Compound	Space group	Method	Remark	Result	measured
AuAgS	P2₁/m, No. 11	r²SCAN+rVV10	-	heat of formation -0.05 eV/atom	-
CoAuSe2	R-3m	DFT-r2SCAN	-	single-crystal elastic constant C11 136 GPa; single-crystal elastic constant C12 44.3 GPa; single-crystal elastic constant C13 59.4 GPa; single-crystal elastic constant C33 308 GPa; single-crystal elastic constant C44 15.9 GPa; single-crystal elastic constant C14 0.4 GPa	-
Al₄Cr₂Sc	I4/mmm, No. 139	DFT-r2SCAN	-	intensity reflection coefficient at 450 nm 51 %; intensity reflection coefficient at 550 nm 50 %; intensity reflection coefficient at 633 nm 52 %; intensity reflection coefficient at 650 nm 52 %	-
CsHSi₂O₅	Pnma, No. 62	DFT-HSE06	-	theoretical smallest direct gap 6.61 eV; theoretical SOC-corrected band gap 6.60 eV	-
BiBa₆Se₂Br₃	C2/m, No. 12	r²SCAN+rVV10	-	shortest Ba–Se bond length 3.26 Å; shortest Ba–Br bond length 3.34 Å; shortest Ba–Bi bond length 3.37 Å	-
MgTi4InC2	P-6m2	DFT-r2SCAN	-	N(E_F) 0.45 per eV per atom	-
La₂YCBi	P4/mmm, No. 123	r²SCAN+rVV10	-	EFG V_zz (C) 0.26 ×10²¹ V/m²; EFG asymmetry parameter η at the C site 0.00; EFG V_zz (Bi) -23.5 ×10²¹ V/m²; EFG asymmetry parameter η at the Bi site 0.00; abs(C_Q) for Bi 240 MHz; maximum bismuth nuclear quadrupole resonance (NQR) frequency 40.0 MHz	-
rhodium diarsenide	P2₁/c, No. 14	DFT-HSE06	-	theoretical band gap E_g 0.73 eV	optical gap 1.15 eV (300 K, direct)
InZnSr₂	P4/mmm, No. 123	DFT-r2SCAN	-	3d orbital population per Zn atom (occupied states) 10; centroid of the occupied Zn 3d PDOS (E_F = 0) -7.11 eV; 5s orbital population per In atom (occupied states) 1.7; centroid of the occupied In 5s PDOS (E_F = 0) -5.07 eV; 5p orbital population per In atom (occupied states) 2.9; centroid of the occupied In 5p PDOS (E_F = 0) -1.08 eV	-
ZnNa₆Cl₈	Fm3̄m, No. 225	DFT-r2SCAN	-	shortest Zn–Cl bond length 2.50 Å; shortest Na–Cl bond length 2.78 Å	-
Au₂RhCa₆	P6̄2m, No. 189	DFT-r2SCAN	-	Re(ε) at 633 nm -7.9; imaginary relative permittivity (2nk) at 633 nm 12	-
SrLaNi2P2	P-3m1	DFT-r2SCAN	-	bare conduction-electron plasma energy E_p 3.55 eV; minimum Drude plasma frequency over polarization directions 0.81 eV; lowest plasmon energy 2.41 eV; spectral width of the transmission window above the plasmon 0.00 eV; solar absorptance of an opaque sample 52 %; T_lum (film thickness 10 nm) 44 %	-
Al₂Sc₃B₂	Cmmm, No. 65	DFT-r2SCAN	-	PDOS(E_F) of scandium 3d orbitals per eV per atom of Sc 0.49; PDOS(E_F) of aluminum 3p orbitals per eV per atom of Al 0.13; PDOS(E_F) of boron 2p orbitals per eV per atom of B 0.12	-
AuTl₂Br₄	P4/mmm, No. 123	r²SCAN+rVV10	-	shortest Au–Br bond length 2.57 Å; shortest Tl–Br bond length 3.38 Å	-
indium(III) selenide	P3̄m1, No. 164	DFT-HSE06	-	theoretical smallest direct gap 1.16 eV; theoretical SOC-corrected band gap 0.61 eV	In2Se3 (alpha, 3R rhombohedral, R3m): band gap 1.42 eV (single crystal, UV-vis absorption); In2Se3 (phase not stated): smallest direct gap 1.42 eV (direct)
Ti₂ScRbO₆	C2/c, No. 15	DFT-r2SCAN	-	VB1–VB2 splitting 0.00 eV	-
NpNa₃O₄	Fmmm, No. 69	r²SCAN shifted to the HSE06 gap	-	refractive index along the a axis at 589 nm 1.78; real part of the refractive index for E ∥ b at 589 nm 1.93; index of refraction for c-polarized light (589 nm) 1.94	-
Al₄Mo₂Er	I4/mmm, No. 139	DFT-r2SCAN	metallic, and in good metals electrons carry most of the heat	Pugh's ductility index (B/G) 1.52; longitudinal acoustic velocity 6.42 km/s; v_t 3.80 km/s; Debye-averaged speed of sound 4.21 km/s; Debye temperature 487 K; minimal lattice thermal conductivity (k_min) 1.2 W/m-K	-
CoRbCsCl₄	P2₁/m, No. 11	r²SCAN+U+rVV10	-	hole eff. mass (b direction) 6.1 m_0; hole band mass in a direction inclined at 9° to [100] 24 m_0; hole effective mass at 9 degrees from the direction perpendicular to the ab plane 39 m_0	-
plutonium disilicide	P6/mmm, No. 191	DFT-r2SCAN	-	N(E_F) 0.42 per eV per atom	-
RbBe₄B₃O₉	Pnma, No. 62	r²SCAN shifted to the HSE06 gap	-	n_∞ 1.56; high-frequency dielectric constant 2.45; optical constant n at 589 nm 1.57; static electronic birefringence 0.040; birefringence at 589 nm 0.042; Abbe value 86	-
C₂₄H₁₈BrCo₂KO₈	P1̄, No. 2	r²SCAN+rVV10	-	volume 10.1 Å³/atom	-
Pd₂Sc₃	P4/mbm, No. 127	DFT-r2SCAN	-	volume 19.8 Å³/atom	-
NiPd3Zn4	I4/mmm	DFT-r2SCAN	-	imaginary part of the interband dielectric function at 0.5 eV 38; imaginary part of the interband dielectric function at 0.75 eV 18; imaginary part of the interband dielectric function at 1 eV 13; imaginary part of the interband dielectric function at 1.25 eV 12; imaginary part of the interband dielectric function at 1.5 eV 11; imaginary part of the interband dielectric function at 2 eV 13	-